First-principles data

Task: estimate the MACE-MPA-0 (machine-learned potential) result for B2 RhFe [Pm-3m].
Answer: longitudinal acoustic velocity (polycrystalline average) 5.377 km s⁻¹, vt (polycrystal) 2.492 km s⁻¹ and θD from elastic constants 349.1 K

Q: What does EAM (force field) give for L12 PtFe₃?
A: The longitudinal acoustic velocity (polycrystalline average) is 4.051 km s⁻¹, the vt (polycrystal) is 1.690 km s⁻¹ and the θD from elastic constants is 249.0 K.

Q: What does rev-vdW-DF2 give for cubic perovskite SrTaO₃?
A: The longitudinal acoustic velocity (polycrystalline average) is 6.208 km s⁻¹, the vt (polycrystal) is 3.319 km s⁻¹ and the θD from elastic constants is 468.3 K.

In the lab, unstrained HgS (cinnabar, P3121) shows a longitudinal speed of sound of 2.4 km/s and a transverse speed of sound of 1.27 km/s. In the lab, unstrained HgS (phase not stated) shows a Debye temperature of 152 K (calorimetric, extrapolated to 0 K).
Q: What does Stillinger-Weber (force field) give for HgS [F-43m] (on the lattice of HgSe)?
A: The longitudinal acoustic velocity (polycrystalline average) is 3.360 km s⁻¹, the vt (polycrystal) is 1.845 km s⁻¹ and the θD from elastic constants is 201.3 K.

As measured, TiS2 (P-3m1) has a Debye temperature of 234 K (calorimetric, from T^3 term, counting one atom per mole, low-temperature heat capacity).
Q: What does PBEsol give for c-titanium(IV) sulfide?
A: The longitudinal acoustic velocity (polycrystalline average) is 5.318 km s⁻¹, the vt (polycrystal) is 3.060 km s⁻¹ and the θD from elastic constants is 382.5 K.

Task: estimate the GFN1-xTB (tight binding) result for GeSi₄C₅ [R3m].
Answer: longitudinal acoustic velocity (polycrystalline average) 10.23 km s⁻¹, vt (polycrystal) 6.075 km s⁻¹ and θD from elastic constants 887.8 K

As measured, CoSi (P213) has a Debye temperature of 625 K (single crystal, from elastic constants, from measured low-temperature elastic constants).
Q: What does GFN1-xTB (tight binding) give for B20 cobalt monosilicide [P2₁3]?
A: The longitudinal acoustic velocity (polycrystalline average) is 6.840 km s⁻¹, the vt (polycrystal) is 3.441 km s⁻¹ and the θD from elastic constants is 509.1 K.

Measurements on Pt (Fm-3m) find a longitudinal speed of sound of 3.96 km/s (298 K), a transverse speed of sound of 1.67 km/s (298 K) and a Debye temperature of 230 K (fcc).
Q: What does PET-OMAD-S (machine-learned potential) give for Pt [Fm-3m]?
A: The longitudinal acoustic velocity (polycrystalline average) is 3.828 km s⁻¹, the vt (polycrystal) is 1.355 km s⁻¹ and the θD from elastic constants is 185.9 K.

Q: What does PET-MAD-S 1.6+D3(BJ) (machine-learned potential) give for germanium carbide (GeC) [F4̄3m] (using the SiC cell parameters)?
A: The longitudinal acoustic velocity (polycrystalline average) is 9.331 km s⁻¹, the vt (polycrystal) is 5.173 km s⁻¹ and the θD from elastic constants is 790.1 K.

Task: estimate the PET-OMat-S (machine-learned potential) result for fluorite-type PtGa2 [Fm-3m].
Answer: longitudinal acoustic velocity (polycrystalline average) 3.417 km s⁻¹, vt (polycrystal) 1.390 km s⁻¹ and θD from elastic constants 178.2 K

Q: What does SevenNet-l3i5 (machine-learned potential) give for V6FePd [Pm-3]?
A: The longitudinal acoustic velocity (polycrystalline average) is 6.048 km s⁻¹, the vt (polycrystal) is 2.748 km s⁻¹ and the θD from elastic constants is 389.8 K.

Q: What does PET-OMat-S (machine-learned potential) give for BaCaMn₂O₆ [Fm3̄m] (remark: not the ground state)?
A: The longitudinal acoustic velocity (polycrystalline average) is 6.533 km s⁻¹, the vt (polycrystal) is 3.937 km s⁻¹ and the θD from elastic constants is 566.2 K.

Task: estimate the MACE-MPA-0+D3(BJ) (machine-learned potential) result for half-Heusler ZrPdSn.
Answer: longitudinal acoustic velocity (polycrystalline average) 4.812 km s⁻¹, vt (polycrystal) 2.395 km s⁻¹ and θD from elastic constants 289.8 K

Task: estimate the PET-OMat-S (machine-learned potential) result for RuPtAgAl [F4̄3m].
Answer: longitudinal acoustic velocity (polycrystalline average) 4.466 km s⁻¹, vt (polycrystal) 1.941 km s⁻¹ and θD from elastic constants 263.7 K

Task: estimate the PET-OMAD-S (machine-learned potential) result for MgAuSn [F4̄3m] (using the MgCuSn cell parameters).
Answer: longitudinal acoustic velocity (polycrystalline average) 4.335 km s⁻¹, vt (polycrystal) 1.978 km s⁻¹ and θD from elastic constants 247.2 K

In the lab, PbTiO3 (P4mm) shows a Debye temperature of 337 K (polycrystal, calorimetric, specific heat).
Task: estimate the MACE-MPA-0 (machine-learned potential) result for cubic PTO.
Answer: longitudinal acoustic velocity (polycrystalline average) 6.067 km s⁻¹, vt (polycrystal) 3.335 km s⁻¹ and θD from elastic constants 476.1 K